Simulation summary

tetragonal Ca-Pd-Ag compound CaPd6Ag (space group #123) / BEEF-vdW / V/N 17 A^3/atom
trigonal sodium magnesium rhodium fluoride Na15MgRh8F48 (space group #149) / r2SCAN meta-GGA / V/N 13 A^3/atom
orthorhombic Ba-Al compound BaAl2 (space group #74) / r2SCAN meta-GGA / V/N 27 A^3/atom
rhombohedral Y-Pd-Cu compound Y3PdCu (space group #146) / r2SCAN meta-GGA / V/N 24 A^3/atom
orthorhombic Ti16Ge7WO48 (space group #16) / HSE06 hybrid DFT / V/N 20 A^3/atom
Ba11Sb4Te5 (space group Cc) / r2SCAN+rVV10 / V/N 42 A^3/atom
monoclinic nickel platinum copper silicide Ni2PtCuSi4 (space group #6), ISPIN = 1 / r2SCAN meta-GGA / V/N 13 A^3/atom
rhombohedral thorium hafnium nitride ThHfN2 (space group #166) / r2SCAN meta-GGA / V/N 14 A^3/atom
V2Pt2C (space group P-3m1), no spin / r2SCAN meta-GGA / V/N 12 A^3/atom
tetragonal silver indium hafnium sulfide AgInHfS4 (space group #91) / r2SCAN+rVV10 / V/N 22 A^3/atom
monoclinic Ac3GeS2 (space group #15) / r2SCAN meta-GGA / V/N 31 A^3/atom
triclinic gallium aluminum iridium oxide Ga2Al5IrO12 (space group #2) / HSE06 hybrid DFT / V/N 10 A^3/atom
orthorhombic Ge2SiO6 (space group #62) / r2SCAN+rVV10 / V/N 9 A^3/atom
monoclinic V-Ni compound VNi3 (space group #11) / r2SCAN meta-GGA / V/N 11 A^3/atom [observed: VNi3 (I4/mmm): volume 11.31 Å³/atom (diffraction)]
Heusler Pd2MnAl (space group Fm-3m) / r2SCAN meta-GGA / V/N 15 A^3/atom
monoclinic Ba3WO6 (tribarium tungstate) (space group #9) / r2SCAN meta-GGA / V/N 16 A^3/atom